{"formula": "FrBe2BO3F2", "sg": "R32", "case": "+1% biaxial strain in the (0001) plane", "xc": "HSE06", "computed band gap [eV]": 7.36}
{"formula": "LiAlO2", "sg": "R-3m", "xc": "HSE06", "formation energy [eV per atom]": -2.65, "lab value": "LiAlO2 (P41212): formation enthalpy -1190 kJ/mol (298 K, Kubaschewski's thermochemical tables)"}
{"formula": "SrAg2SeTe", "sg": "P3m1", "xc": "r2SCAN", "hole mass (harmonic mean over directions) [m_e]": 0.293}
{"formula": "HgPb2Sn2Te5", "sg": "Imm2", "xc": "r2SCAN", "volume [Å³ per atom]": 32.5}
{"formula": "Ca2ZnAuN", "sg": "P4/mmm", "xc": "LDA", "volume [Å³ per atom]": 17.8}
{"formula": "Hf3TaC4", "sg": "Pmmm", "xc": "r2SCAN-L", "formation energy [eV per atom]": -1.05}
{"formula": "ScZrP2", "sg": "C2/m", "xc": "r2SCAN", "lattice constant a [Å]": 6.479, "lattice constant b [Å]": 3.738, "lattice constant c [Å]": 6.508, "density [g/cm³]": 4.426, "mean distance to the nearest neighbour [Å]": 2.646, "mean distance from Zr to its 6 nearest neighbours [Å]": 2.653}
{"formula": "BaMnSO", "sg": "P21/m", "case": "on the lattice of BaCoSO", "xc": "PBEsol", "magnetic moment [μB per atom]": 0.00}
{"formula": "stannite-type Ag2ZnSnS4", "case": "(001) in-plane biaxial strain of +1.5%, no out-of-plane cell relaxation", "xc": "CAM-B3LYP", "lowest optical phonon at the zone centre (negative if imaginary) [cm⁻¹]": 54.89}
{"formula": "Na2GaI3", "sg": "Immm", "xc": "PET-MAD-S 1.6 (machine-learned potential)", "formation energy [eV per atom]": -1.19}
{"formula": "Cs2Al2As2S", "sg": "C2/m", "xc": "r2SCAN", "remark": "without LO-TO splitting", "highest zone-center phonon [cm⁻¹]": 403}
{"formula": "RbCdLaF6", "sg": "P312", "xc": "r2SCAN", "volume [Å³ per atom]": 21.1}
{"formula": "Mg3N2", "sg": "R-3c", "case": "at a pressure of 4 GPa", "xc": "r2SCAN", "computed band gap [eV]": 2.01, "lab value": "Mg3N2 (Ia-3) at ambient pressure: band gap 2.8 eV"}
{"formula": "Au2Al2Se3Te", "sg": "C2", "case": "at 2 GPa", "xc": "PBEsol", "remark": "doubtful: it relaxed to a cell whose proportions differ from the given one's by over 8%", "volume [Å³ per atom]": 23.0}
{"formula": "ordered Mg0.25Zn0.75O", "sg": "P3m1", "case": "ε_[0001] = +2.25%, uniaxial", "xc": "HSE06", "computed smallest direct gap [eV]": 2.855, "lab value": "Mg0.25Zn0.75O (alloy, wurtzite, P63mc): band gap 3.8 eV (film, 300 K, optical absorption)"}
{"formula": "NaY2AgSe4", "sg": "P2/m", "case": "at a pressure of 1 GPa", "xc": "WC", "computed smallest direct gap [eV]": 1.869}
{"formula": "calcite-type MgCO3", "case": "+0.75% (0001) biaxial strain", "xc": "PET-OMat-S (machine-learned potential)", "volume [Å³ per atom]": 9.7, "lab value": "unstrained MgCO3 (R-3c): volume 9.31 Å³/atom (diffraction)"}
{"formula": "Ba2Sc2O5", "sg": "P4/mmm", "case": "at a pressure of 9 GPa", "xc": "LDA", "computed smallest direct gap [eV]": 1.585}
{"formula": "CuZn2AlTe4", "sg": "I-42m", "xc": "PBEsol+U", "electron effective mass [electron masses]": 0.11}
{"formula": "LiHfIrGe", "sg": "F-43m", "xc": "PET-OMat-S (machine-learned potential)", "longitudinal speed of sound in a polycrystal [km/s]": 4.473, "transverse speed of sound in a polycrystal [km/s]": 2.365, "elastic Debye temperature [K]": 317.2}
{"formula": "XeF2", "sg": "I4/mmm", "xc": "HSE06+BSE", "binding energy of the lowest direct exciton [eV]": 3.588, "energy of the lowest bright exciton [eV]": 2.715}
{"formula": "RuCo2Ga", "sg": "Fm-3m", "xc": "r2SCAN+SOC", "magnetic moment [μB per atom]": 1.21}
{"formula": "Ag2HgSnTe4", "sg": "I-42m", "xc": "PBEsol", "lowest optical phonon at the zone centre (negative if imaginary) [cm⁻¹]": 24.18, "mean lattice thermal conductivity at 300 K [W/(m K)]": 1.528, "lattice thermal conductivity across the c axis at 300 K [W/(m K)]": 1.537, "lattice thermal conductivity along the c axis at 300 K [W/(m K)]": 1.510, "mean lattice thermal conductivity at 300 K with a single isotope of each element [W/(m K)]": 1.532}
{"formula": "MgAu2SiTe4", "sg": "I-42m", "xc": "PBEsol", "volume [Å³ per atom]": 30.0}